First-principles data

NbCoGe [Pnma] (ε_[001] = +2.25%, uniaxial) was studied in PET-MAD-S 1.6 (machine-learned potential), where its mean atomic volume equals 14.1 Å^3/atom.
Within rMS-RPBEl, PbSiGe2 [Pmm2] (+0.75% isotropic strain within the (001) plane) is found to have a calculated band gap E_g of 0.00 eV.
MgB2GeO6 [R-3] (+4.5% [1-100]/[0001] shear strain) was studied in G0W0+BSE, where its binding energy of the lowest Q = 0 exciton equals 0.862 eV, its spectral position of the lowest-energy bright exciton equals 6.912 eV and its RI at 589 nm (incl. excitons) equals 1.796.
Be4Zn2Se5Te [P3m1] was studied in HSE06, where its calculated band gap E_g equals 2.86 eV.
Within PBEsol+SOC, ordered Hf1.5Ti0.5Fe [Amm2] is found to have a calculated band gap E_g of 0.00 eV.
VNi2Al [P4/mmm] (+2% isotropic strain within the (001) plane) was studied in HSE06, where its mean atomic volume equals 11.7 Å^3/atom.
Within PET-OMat-S (machine-learned potential), Fe4Ir [I4/m] (-2.4% isotropic strain within the (100) plane) is found to have a strain energy of 11.92 meV per atom and an average in-plane normal stress (+ tensile, − compressive) of -6.677 GPa.
Within r2SCAN, uranium diantimonide [P4/nmm] (remark: not the ground state; doubtful: differences from other cells or methods may come from unequal k-meshes, smearings or other settings) is found to have a near-E_F spin polarization of 41.44 %.
La2NiLiGe4 [Amm2] was studied in PBEsol, where its mean atomic volume equals 19.3 Å^3/atom.
Hf2FePtSb2 [I-42d] (-2.4% isotropic strain within the (001) plane) was studied in PBEsol, where its average electron effective mass equals 1.82 mₑ.
Within OFR2, HfZrV2Se8 [P2/m] (1 GPa) is found to have an electronic DOS in a window of about ±0.4 eV centered on the Fermi energy of 0.428 states/eV per atom, a near-E_F spin polarization of 66.43 % and a maximum site-projected spin moment of 1.342 μ_B.
Within rev-vdW-DF2, tantalum disulphide [P-6m2] is found to have a mean atomic volume of 19.2 Å^3/atom. Measurements on TaS2 (Fmm2) find a volume of 35.06 Å³/atom (diffraction).
MgAlInPbO6 [R3] was studied in r2SCAN, where its mean atomic volume equals 11.4 Å^3/atom.
ZrTiPd2 [P4/mmm] (-0.5% biaxial strain in the (001) plane) was studied in MS-PBEl, where its mean atomic volume equals 16.9 Å^3/atom.
Within OFR2, Mg2Fe2Ge2N [C2/m] is found to have an electronic DOS in a window of about ±0.2 eV centered on the Fermi energy of 0.497 states/eV per atom.
Co4FePtNi12 [P-1] (ε_[100] = -1%, uniaxial) was studied in r2SCAN, where its magnetic moment per atom equals 1.08 μB per atom.
Within r2SCAN, stannite CZGeSe [I-42m] (ε_[110] = +1%, uniaxial) is found to have a mean atomic volume of 21.9 Å^3/atom. In experiments on unstrained Cu2ZnGeSe4 (I-42m), the volume is 21.73 Å³/atom (diffraction).
monoclinic calcium dicarbide-III was studied in PBEsol, where its E − E(I4/mmm) equals -5.34 meV per atom.
Within LDA, YPd2Bi [Pm-3m] (remark: doubtful: it includes the strain energy of another functional's geometry) is found to have an energy relative to the Fm-3m ordering of 111.4 meV per atom.
Within PBEsol, SrMg2Ag4 [I4/mmm] (ε_[110] = +3%, uniaxial) (remark: doubtful) is found to have an electronic DOS in a window of about ±0.2 eV centered on the Fermi energy of 0.343 states/eV per atom.
Within LDA, PbTe [Pm-3m] (at 3 GPa) is found to have an electronic DOS in a window of about ±0.2 eV centered on the Fermi energy of 0.640 states/eV per atom and an average Fermi velocity of 7.557 10⁵ m/s.
GeH3F2NOS [P-1] (0.5 GPa) was studied in HSE06+BSE, where its binding energy of the lowest Q = 0 exciton equals 2.474 eV, its spectral position of the lowest-energy bright exciton equals 4.738 eV and its RI at 589 nm (incl. excitons) equals 1.699.
chalcopyrite AuInSe2 was studied in r2SCAN, where its formation energy equals -0.38 eV atom⁻¹.
Within PBEsol, titanite-type CaGe2O5 [C2/c] (+1.2% biaxial strain in the (100) plane) is found to have a mean atomic volume of 11.6 Å^3/atom. Experimentally, unstrained CaGe2O5 (P1) has a volume of 11.28 Å³/atom (diffraction).